Compound, Space group, System, Theory, Remark, Result, lab value
rhombohedral SnSi3Ge4, "R3m, no. 160", -, GFN1-xTB (tight binding), -, cell volume per atom 24 Å³/atom, -
hexagonal TiMoN2, "P-6, no. 174", -0.8% biaxial strain in the (0001) plane, r²SCAN, -, N(E) within ~0.4 eV of EF 0.279 states/eV per atom; ΔE vs. the undeformed cell 2.857 meV per atom; mean biaxial stress (tension positive) -5.096 GPa, -
tetragonal Zr3GeO8, "I-42m, no. 121", +1% uniaxial strain along [110], PBE, -, cell volume per atom 11 Å³/atom, unstrained Zr3GeO8 (I-42m): volume 10.91 Å³/atom (diffraction)
TiVO3, R3c, +1% biaxial strain in the (10-10) plane, PBE, -, maximum atom-resolved spin moment 1.825 μ_B; ΔE vs. the undeformed cell 1.802 meV per atom; mean biaxial stress (tension positive) 3.067 GPa, -
orthorhombic CoPtNiAl3, "Amm2, no. 38", -, LDA, -, magnetization M 0.0 Bohr magnetons per atom, -
hexagonal BaFe2S4, "P6322, no. 182", -, PET-OMat-S (machine-learned potential), -, cell volume per atom 24 Å³/atom, -
monoclinic Y3InN4, "C2/m, no. 12", -, PBE, -, cell volume per atom 14 Å³/atom, -
tetragonal Hf2MnCo, "P4/mmm, no. 123", P4/mmm order with 33% unlike pairs, PBE, -, N(E) within ~0.4 eV of EF 0.669 states/eV per atom, -
monoclinic Si5C7, "Cm, no. 8", -0.5% biaxial strain in the (010) plane, GFN1-xTB (tight binding), -, N(E) within ~0.4 eV of EF 0.117 states/eV per atom, -
hexagonal NbGa2, "P6/mmm, no. 191", -, PET-OMAD-S (machine-learned potential), -, lowest zone-center optical phonon frequency (negative if imaginary) 81.06 cm⁻¹, -
tetragonal Eu2Cu4GeSi3, "P4mm, no. 99", -, PBE+U, -, magnetization M 0.0 Bohr magnetons per atom, -
hexagonal Pt6GeSi2, "P-62m, no. 189", +1% biaxial strain in the (0001) plane, PBE, -, cell volume per atom 15 Å³/atom, -
tetragonal CdHgS2, "P-4m2, no. 115", -, Stillinger-Weber (force field), -, cell volume per atom 25 Å³/atom, -
Sr2ZnWO6, Fm-3m, at 2 GPa, PBE, -, cell volume per atom 13 Å³/atom, Sr2ZnWO6 (Fm-3m) at ambient pressure: volume 12.59 Å³/atom (diffraction)
Hg2SSe, P3m1, on the lattice of Cd2SSe, PBE, -, lowest zone-center optical phonon frequency (negative if imaginary) 19.01 cm⁻¹, -
orthorhombic Fe3Co5, "Pmm2, no. 25", -, LDA, doubtful: it includes the strain energy of another functional's geometry, heat of formation 0.1 eV per atom, -
orthorhombic EuSb2Nb2O9, "Cmc21, no. 36", -, PBE+U, -, cell volume per atom 15 Å³/atom, -
hexagonal TaMoN2, "P-6, no. 174", -, PBE, -, cell volume per atom 11 Å³/atom, -
rhombohedral AgCu3OS, "R3m, no. 160", -, PBE, -, heat of formation -0.2 eV per atom, -
trigonal InGa2N3, "P3m1, no. 156", -, PBEsol, -, a 3.290 Å; lattice constant c 8.130 Å; mass density 6.455 g/cc; average distance from each atom to its closest neighbor 1.968 Å, -
orthorhombic TaVN2, "Pmm2, no. 25", -, PBE, -, distance from N to its farthest first-shell neighbor 2.182 Å, -
orthorhombic HfWO4, "Cmmm, no. 65", -0.5% biaxial strain in the (001) plane, r2SCAN+rVV10, -, N(E) within ~0.2 eV of EF 0.744 states/eV per atom, -
epsilon-Fe2N-type tungsten semicarbide, -, "+3% biaxial strain in the (0001) plane, other dimensions held", PBE, -, N(E) within ~0.2 eV of EF 0.639 states/eV per atom; ΔE vs. the undeformed cell 47.61 meV per atom; mean biaxial stress (tension positive) 19.08 GPa, -
rhombohedral Li2PtPdZn4, "R-3m, no. 166", -1% uniaxial strain along [11-20], LDA, -, cell volume per atom 13 Å³/atom, -